Calculated properties

When MoSiAs (P4/nmm) (in the NbSiAs lattice) is calculated with DFT (r2SCAN) (remark: without LO-TO splitting), the highest phonon wavenumber at q = 0 (without LO–TO splitting) is 421 cm^-1.
We ran DFT (PBEsol) on wurtzite AlN (in the GaN lattice) (remark: without LO-TO splitting) and found that its highest phonon wavenumber at q = 0 (without LO–TO splitting) is 651 cm^-1. In experiments on AlN (F-43m), the highest zone-centre phonon is 646 cm⁻¹ (film, infrared spectroscopic ellipsometry).
When BiY₂O₂ (I4/mmm) is calculated with DFT-LDA (remark: without LO-TO splitting), the highest phonon wavenumber at q = 0 (without LO–TO splitting) is 559 cm^-1.
When GeSi₇ (Amm2) is calculated with PET-OMAD-S (machine-learned potential) (remark: without LO-TO splitting), the highest phonon wavenumber at q = 0 (without LO–TO splitting) is 497 cm^-1.
We ran DFT (PBE) on ZnCdS₂ (P-4m2) (under uniaxial strain of -4.5% in the [100] direction) (remark: without LO-TO splitting) and found that its highest phonon wavenumber at q = 0 (without LO–TO splitting) is 302 cm^-1.
When AlAgS₂ (P3m1) is calculated with DFT (r2SCAN) (remark: without LO-TO splitting), the highest phonon wavenumber at q = 0 (without LO–TO splitting) is 445 cm^-1.
We ran DFT-LDA on rock-salt AgCl (Fm-3m) (remark: without LO-TO splitting) and found that its highest phonon wavenumber at q = 0 (without LO–TO splitting) is 131 cm^-1. Experimentally, AgCl (Fm-3m) has a highest zone-centre phonon of 105 cm⁻¹ (290 K, far-infrared reflection).
We ran rev-vdW-DF2 on BaK₃Se₂I (P4/mmm) (remark: without LO-TO splitting) and found that its highest phonon wavenumber at q = 0 (without LO–TO splitting) is 154 cm^-1.